Simulation summary

r²SCAN gives RbB3O5 in C2 an atomic volume of 11.8 A^3/atom. In experiments on RbB3O5 (P212121), the volume is 12.39 Å³/atom (diffraction).

r2SCAN, from the optical spectrum predicts that SrNiCuSi in R3m has a plasma frequency of the Drude term of 5.04 eV.

r²SCAN predicts that MoAl4 in Im-3m has a ΔHf of -0.05 eV atom⁻¹.

r²SCAN gives RbNaNb2O6 in Amm2 an atomic volume of 13.2 A^3/atom.